First-principles data

ZrSn2O6 (P-31m), neutral zirconium vacancy (V(Zr)), Zr-rich conditions; r2SCAN; formation enthalpy: 17.89 eV
DySbTe2Se (R3m); r²SCAN+rVV10; volumetric mass density: 6.66 g cm⁻³; E_hull (compound itself excluded from the hull): 89 meV/atom
BaSiO3 (P212121), Be on Si's site; r²SCAN, against HSE06's band edges; position of the defect's donor level below E_CBM: 5.12 eV; acceptor transition level relative to the valence band maximum: 2.63 eV; ionization energy of the deepest defect level, measured from the nearer band edge: 2.82 eV
kononovite (NaMg(SO4)F); HSE06; calculated E_g^dir: 7.88 eV
tetragonal spinel CuRh2O4; r2SCAN; ΔE_f: -0.85 eV atom⁻¹
Cu2GaTe3 (Cc); r²SCAN+rVV10; ΔE_f: -0.24 eV atom⁻¹
(21-31)-oriented ScZrMnCo3 surface (R3m); r2SCAN; surface formation energy: 2.18 J m⁻²
(-1 1 1)-oriented Mg8Hg3SnSe12 surface (P1); r2SCAN (remark: may be polar); surface formation energy: 0.42 J m⁻²
Bi5S7 (C2/m), (201) surface; r²SCAN+rVV10; surface formation energy: 0.29 J m⁻²
Cr3GeN (P-42_1m); r2SCAN; atomic volume: 12.6 Å³/atom; vs experimental value: volume 11.59 Å³/atom (diffraction)
LaMn6Sn2Ge4 (P6/mmm); r2SCAN; atomic volume: 18.1 Å³/atom
ScP3O9 (P-1); r2SCAN; bulk modulus B: 21 GPa